Simulation summary

cesium hexafluorohafnate (Cs2HfF6) (No. 164); rVV10; energy of formation: -3.60 eV per atom
GaGd4SbS9 (No. 41); optB88-vdW; energy of formation: -1.70 eV per atom
B2 PdAl (Pm-3m); PET-OMATPES (a learned potential that was trained on r2SCAN), at its own relaxed structure and not DFT's; energy of formation: -0.90 eV per atom [measured: PdAl (phase not stated): formation enthalpy = -39 kcal/mol (298 K)]
aluminum nitride (AlN) (No. 216); optB88-vdW; energy of formation: -1.65 eV per atom [measured: AlN (P63mc): formation enthalpy = -76.5 kcal/mol (298 K)]
C15 Rh2La (No. 227); revTPSS; energy of formation: -0.64 eV per atom
MgCu2-type Pt2Ce; B3LYP; energy of formation: -1.27 eV per atom
alpha-cadmium(II) sulfate (No. 31); SCAN; energy of formation: -1.55 eV per atom [measured: formation enthalpy = -933.2 kJ/mol (powder, standard thermochemical table)]
fluorite-type terbium dioxide, 4f electrons in the valence; DFT (LDA); energy of formation: -3.50 eV per atom [measured: formation enthalpy = -971.4 kJ/mol (powder, solution calorimetry on a series of terbium oxides)]
bytízite (Cu3SbSe3); HSEsol; energy of formation: -0.27 eV per atom [measured: formation enthalpy = -164 kJ/mol, or -0.2428 eV/atom (powder, 298 K, EMF)]
CdEuGeSe4 (No. 40); rev-vdW-DF2; energy of formation: -0.87 eV per atom
lawsonite (CaAl2Si2O7(OH)2·H2O) (No. 63); r2SCAN0; energy of formation: -2.62 eV per atom [measured: formation enthalpy = -1162.6 kcal/mol for CaAl2Si2O8(H2O)2 (lawsonite)]
Au3Hf (No. 59); HSEsol; energy of formation: -0.52 eV per atom
rutile magnesium fluoride; optB86b-vdW; energy of formation: -3.69 eV per atom [measured: formation enthalpy = -1120 kJ/mol (298 K)]
ZnHoCsTe3 (No. 63); optB88-vdW; energy of formation: -1.15 eV per atom
pyrite-type nickel disulfide (No. 205); PET-OMat (a learned potential that was trained on PBE), at its own relaxed structure and not DFT's; energy of formation: -0.24 eV per atom [measured: formation enthalpy = -133.89 kJ/mol (298 K)]
tantalum nickel sulfide (Ta2NiS5) (No. 63); r2SCAN, corrected for spin-orbit coupling; energy of formation: -1.07 eV per atom
cubic barium fluoride; hybrid DFT (HSE06); energy of formation: -4.04 eV per atom [measured: formation enthalpy = -1207.1 kJ/mol (298 K)]
malayaite (SnCaSiO5); BLYP; energy of formation: -2.53 eV per atom
lanthanum hexaboride (LaB6) (No. 221); DFT-PBE; energy of formation: -0.56 eV per atom [measured: formation enthalpy = -400 kJ/mol (cubic hexaboride)]
andradite garnet Fe2Ca3Si3O12; BLYP; energy of formation: -2.65 eV per atom [measured: formation enthalpy = -5778.1 kJ/mol, or -2.9943 eV/atom (andradite, 298.15 K)]
Mo2Hf (No. 227); HSE06, corrected for spin-orbit coupling; energy of formation: -0.15 eV per atom [measured: formation enthalpy = -19.2 kJ/mol (powder, high-temperature direct synthesis calorimetry)]
Co2Na7O6 (No. 15); vdW-DF2; energy of formation: -1.60 eV per atom
L10 platinum manganese; LAK; energy of formation: -0.76 eV per atom
orthorhombic yttrium orthoferrite; BEEF-vdW; energy of formation: -2.48 eV per atom
monoclinic bismuth trioxide; DFT (r2SCAN); energy of formation: -1.27 eV per atom [measured: formation enthalpy = -137.1 kcal/mol (291 K)]
orthorhombic caesium sulphate; PBE+D3; energy of formation: -1.95 eV per atom [measured: formation enthalpy = -1443 kJ/mol (298 K)]
Cd2SiO4 (Fddd); r2SCAN+D3; energy of formation: -2.10 eV per atom
A15 Cr3Ga (Pm-3n); vdW-DF3-opt2; energy of formation: -0.04 eV per atom [measured: formation enthalpy = -47.2 kJ/mol (powder, 298 K, direct synthesis calorimetry)]
Ba6Ge25 (No. 213); DFT (r2SCAN); energy of formation: -0.32 eV per atom
monoclinic WO3 (P21/c); r2SCAN, corrected for spin-orbit coupling; energy of formation: -2.30 eV per atom [measured: formation enthalpy = -842.9 kJ/mol]
Cu12Sb4S13 (No. 217); DFT (r2SCAN); energy of formation: -0.31 eV per atom [measured: formation enthalpy = -929.8 kJ/mol, or -0.3323 eV/atom (powder, 298 K, EMF with a Cu+ solid electrolyte)]
orthorhombic strontium zirconium oxide (No. 62); DFT (r2SCAN); energy of formation: -3.60 eV per atom [measured: formation enthalpy = -1767.3 kJ/mol (298 K)]